Simulation summary

| compound | space group | theory | computed band gap [eV] | experiment |
|---|---|---|---|---|
| BiLa₇O₁₂ | R3̄ | HSE06 hybrid DFT | 4.0 | - |
| 1T-zirconium(IV) telluride | - | r2SCAN meta-GGA | 0.0 | - |
| SnS2 | I-42d | HSE06 hybrid DFT | 2.8 | SnS2 (P-3m1): band gap = 2.34 eV (indirect absorption edge at 5-300 K) |
| AlSbSe₄ | I222 | G0W0 with spin-orbit coupling | 2.6 | - |